Simulation summary

Crystal; Symmetry; Method; Volume [Å³/atom]; lab value
half-Heusler TiCoAs; F-43m, no. 216; DFT (PBEsol); 14.2; -
MgCdHgZnTe4; C2; PET-OMat-S+D3(BJ) (machine-learned potential); 32.6; -
ZrTaNbMo3C6; Pm, no. 6; DFT (PBEsol); 10.8; -
silver tetrachloroaluminate; C2/m, no. 12; PBE+D3(BJ); 22.5; -
TeO2; P43212; DFT (PBEsol); 14.4; volume = 14.70 Å³/atom (diffraction)
SnSiO4; Pnc2; rigid-ion Morse (force field); 10.5; -
ordered Sn0.125Si0.375Ge0.5; P-43m, no. 215; GFN1-xTB (tight binding); 24.1; -
VSSe; P3m1, no. 156; PBE+D3(BJ); 17.3; -
CoNiGeSi; P21/m, no. 11; DFT (PBEsol); 12.3; -
AgInTeSe; Pmm2, no. 25; DFT (r2SCAN); 31.0; -
Na2LiN3C3O3; Cm, no. 8; DFT (PBE); 13.9; -
In2AlP2As; Imm2, no. 44; PET-OMat-S (machine-learned potential); 25.3; -
TiMo3C4; P-6m2; MACE-MPA-0 (machine-learned potential); 10.4; -
beta-trisilicon tetranitride; -; PET-OMat-S+D3(BJ) (machine-learned potential); 10.4; volume = 10.40 Å³/atom (295 K, diffraction)
CdHg5S6; P31m, no. 157; DFT (PBEsol); 25.4; -
MgCuIn4S8; F-43m, no. 216; PET-MAD-S 1.6 (machine-learned potential); 21.7; -
Sc2Ni2Sn; P4/mbm, no. 127; PET-MAD-S 1.6 (machine-learned potential); 16.8; volume = 17.00 Å³/atom (diffraction)
cubic perovskite YAlO3; Pm-3m; DFT (PBE); 10.2; YAlO3 (P63/mmc): volume = 12.34 Å³/atom (diffraction)
ordered In0.2Ga0.8Sb; R3m, no. 160; PET-OMAD-S+D3(BJ) (machine-learned potential); 28.6; -
BaSi; Cmcm; PET-OMat-S (machine-learned potential); 32.0; volume = 30.97 Å³/atom (diffraction)
Ba2CuO3; Immm, no. 71; DFT (PBEsol); 16.7; -
CdZn4Te5; R3m; bond-order (force field); 28.6; -
ScGa2AlN4; P2/m; DFT (PBE); 9.9; -
W2Co2BP; Pmn21; MACE-MPA-0 (machine-learned potential); 11.1; -